Simulation summary

| formula | space group | case | theory | remark | result | experiment |
|---|---|---|---|---|---|---|
| cubic K2AuYCl6 | No. 225 | - | PET-OMat-S (machine-learned potential) | - | average volume per atom 31 Å³/atom | - |
| rhombohedral PbSi4CGe4 | No. 160 | at 3 GPa | LDA | - | density of electronic states g(E) within roughly 0.2 eV on either side of the Fermi level 0.241 states/eV per atom | - |
| orthorhombic Cs5Cl3Br2 | No. 65 | -1% uniaxial strain along [010] | vdW-DF-cx | - | calculated band-gap energy 5.1 eV | - |
| monoclinic Bi2Sb2Se3Te3 | No. 6 | -1.5% biaxial strain in the (001) plane, other dimensions held | PET-MAD-S 1.6+D3(BJ) (machine-learned potential) | - | strain energy 3.736 meV/atom; mean in-plane stress σ_∥ (positive = tensile) -1.342 GPa | - |
| hexagonal tantalum(III) nitride | No. 187 | on the lattice of WN | PBEsol | - | density of electronic states g(E) within roughly 0.2 eV on either side of the Fermi level 0.032 states/eV per atom; arithmetic mean of the Voigt and Reuss shear moduli 296.8 GPa; VRH Young's modulus 731.2 GPa; stiffness matrix element C11 827.8 GPa; stiffness matrix element C12 293.5 GPa; stiffness matrix element C13 223.3 GPa | unstrained TaN (hexagonal): Young's modulus = 590 GPa |
| cubic NiCu2 | No. 225 | - | PBEsol | - | heat of formation 0.5 eV per atom | - |
| cubic magnesium monoxide | No. 225 | +1% uniaxial strain along [111] | LDA | - | orientationally averaged electronic relative permittivity ε_r,∞ 3.220; n_∞ (orientational average) 1.795; birefringence (n_e − n_o) 0.005 | unstrained MgO (Fm-3m): refractive index = 1.736 (mean index); unstrained MgO (rocksalt, Fm-3m): electronic permittivity = 2.95 (single crystal, 295 K, infrared reflectance) |
| orthorhombic Ni2Ag3Cu2Ga | No. 47 | at 12 GPa | PBE | - | a-axis length 3.735 Å; length of lattice vector b 3.935 Å; unit-cell edge length c 7.134 Å; mass per unit volume 10.10 g/cm³; mean nearest-neighbor separation 2.561 Å; minimum first-shell distance around Cu 2.567 Å | - |
| Y2Te2Se | - | 2D slab | PBE | - | ionization energy 5.6 eV | - |
| orthorhombic SrCaNi5Zn5 | No. 35 | - | LDA | - | calculated band-gap energy 0.0 eV | - |
| orthorhombic InGa3N2As2 | No. 38 | - | LDA | - | density of electronic states g(E) within roughly 0.2 eV on either side of the Fermi level 0.177 states/eV per atom | - |
| tetragonal Mn2PdZn | No. 123 | +1.2% biaxial strain in the (001) plane | PET-OMat-S (machine-learned potential) | not the ground state | average volume per atom 15 Å³/atom | - |
| rutile hafnium(IV) oxide | - | - | PET-OMat-S (machine-learned potential) | - | average volume per atom 13 Å³/atom | HfO2 (P21/c): volume = 11.53 Å³/atom (diffraction) |
| hexagonal BaAuBi | No. 194 | - | MACE-MPA-0 (machine-learned potential) | - | stiffness matrix element C44 19.71 GPa; Poisson's ratio (Hill) 0.272; speed of sound (longitudinal, polycrystalline) 2.619 km/s; transverse elastic wave velocity in the polycrystal 1.465 km/s; elastic Debye temperature θ_D 150.8 K | - |
| trigonal FePtPd | No. 156 | - | PBE | not the ground state | heat of formation -0.1 eV per atom | - |
| orthorhombic Fe5Co4Ni | No. 65 | - | PBEsol | - | density of electronic states g(E) within roughly 0.2 eV on either side of the Fermi level 0.983 states/eV per atom; electron spin polarization in an energy window around E_F -70.62 %; largest on-site spin moment 2.699 Bohr magnetons | - |